Computed values

Within DFT-PBEsol, cubic Cu₃AsSe₄ in P-43m, No. 215 is found to have a formation energy of -0.13 eV per atom. As measured, Cu3AsSe4 (I-42m) has a formation enthalpy of -150 kJ/mol, or -0.19 eV per atom (at 298 K, by electromotive force measurements).
Within DFT (LDA), Bi4O4TeSe in Cmmm is found to have a formation energy of -1.13 eV per atom.